PBEsol+D3(BJ) predicts that the gold aluminum fluoride AuAlF<sub>6</sub> (space group R-3) (remark: doubtful: it includes the strain energy of another functional's geometry) has a heat of formation of -2.00 eV/atom.
r²SCAN gives the rubidium palladium fluoride Rb<sub>2</sub>PdF<sub>6</sub> (space group P-3m1) a heat of formation of -2.34 eV/atom.
GGA-PBEsol predicts that MgCu<sub>2</sub>SnTeSe<sub>3</sub> (space group Cm) has a heat of formation of -0.42 eV/atom.
r²SCAN predicts that Si<sub>3</sub>C (space group Imm2) has a heat of formation of 0.45 eV/atom.
HSE06+D3(BJ) predicts that ZrSn<sub>2</sub>S<sub>3</sub>Se<sub>3</sub> (space group P3m1) has a heat of formation of -0.91 eV/atom.
LDA predicts that the rubidium sodium phosphide Rb<sub>2</sub>NaP (space group P6<sub>3</sub>/mmc) has a heat of formation of -0.31 eV/atom.
r²SCAN gives Na<sub>3</sub>TaS<sub>2</sub>Se<sub>2</sub> (space group Fmm2) a heat of formation of -1.26 eV/atom.
BEEF-vdW gives HgZn2Se3 (space group Cc) a heat of formation of -0.50 eV/atom.
GAM gives InGa5BSb7 (space group R3m) a heat of formation of 0.05 eV/atom.
r²SCAN+SOC predicts that intermetallic ReRh<sub>2</sub> (space group Immm) has a heat of formation of -0.12 eV/atom.
LDA predicts that the manganese silicide MnSi<sub>2</sub> (space group P4/mmm) has a heat of formation of -0.42 eV/atom.
SevenNet-0 (machine-learned potential) gives the barium arsenide Ba<sub>4</sub>As (space group Pm-3m) a heat of formation of -0.61 eV/atom.
PET-OMat-S (machine-learned potential) gives Ag<sub>2</sub>CdSiSe<sub>2</sub>S<sub>2</sub> (space group Pc) a heat of formation of -0.42 eV/atom.
r²SCAN gives GdNi4Sn (space group Cmmm) a heat of formation of -0.34 eV/atom.
SCAN+rVV10 predicts that the potassium calcium cadmium antimonide K<sub>2</sub>CaCdSb<sub>2</sub> (space group P-4m2) has a heat of formation of -0.72 eV/atom.
vdW-DF-cx gives ZnPSe (space group Pmn2<sub>1</sub>) a heat of formation of -0.11 eV/atom.
GGA-PBEsol gives intermetallic MnFe<sub>2</sub>Co (space group I4/mmm) (remark: doubtful) a heat of formation of -0.02 eV/atom.
SG4 predicts that BaSr<sub>3</sub>Cl<sub>4</sub>F<sub>4</sub> (space group I4mm) (remark: doubtful: it includes the strain energy of another functional's geometry) has a heat of formation of -3.06 eV/atom.
MACE-MPA-0 (machine-learned potential) gives the scandium hafnium sulfide Sc<sub>2</sub>HfS<sub>4</sub> (space group Cmmm) a heat of formation of -1.82 eV/atom.
HSE predicts that intermetallic LaAuSn (space group F-43m) (remark: doubtful: it includes the strain energy of another functional's geometry) has a heat of formation of -0.96 eV/atom.
r²SCAN gives MgHg2ZnTe4 (space group Pmm2) a heat of formation of -0.49 eV/atom.
In the lab, YAg2 (I4/mmm) shows a formation enthalpy of -79.8 kJ/mol (high-temperature direct synthesis calorimetry). HSE predicts that intermetallic YAg<sub>2</sub> (space group I4/mmm) has a heat of formation of -0.35 eV/atom.
HSE predicts that Sn<sub>2</sub>CdS<sub>2</sub>Se (space group P3m1) has a heat of formation of -0.44 eV/atom.
rMS-RPBEl predicts that Hf<sub>4</sub>PbSiAs<sub>6</sub> (space group I-42m) has a heat of formation of -0.58 eV/atom.